| compound | space group | functional | average volume per atom [Å3/atom] | lab value |
|---|---|---|---|---|
| cubic Ag1 Pt1 Zr6 | Pm-3, No. 200 | EAM (force field) | 21.8 | - |
| orthorhombic Cd1 Cs2 La2 Se6 Zn1 | Amm2, No. 38 | PET-OMat-S+D3(BJ) (machine-learned potential) | 32.6 | - |
| ferroelectric LiTaO3 | - | PET-OMat-S (machine-learned potential) | 10.8 | volume = 10.57 Å³/atom (293 K, diffraction) |
| trigonal Mo2 S3 Se1 | P3m1, No. 156 | r2SCAN+D3(BJ) | 18.5 | - |